DFT results

Calculations on HfSnO₄ [I4̄m2] (biaxial ε∥ = +1.6%, (110) plane) with PBEsol yield an average volume per atom of 14.0 A^3/atom.
With PBEsol, we obtain for Li2AuCuTe2 [P-6m2] an average volume per atom of 21.4 A^3/atom.
Calculations on TiIr [Pm-3m] with r2SCAN+rVV10 yield an average volume per atom of 14.8 A^3/atom. As measured, TiIr (P4/mmm) has a volume of 15.21 Å³/atom (diffraction).
Calculations on Au2AgGa [I4/mmm] with HSE03+SOC yield an average volume per atom of 17.1 A^3/atom.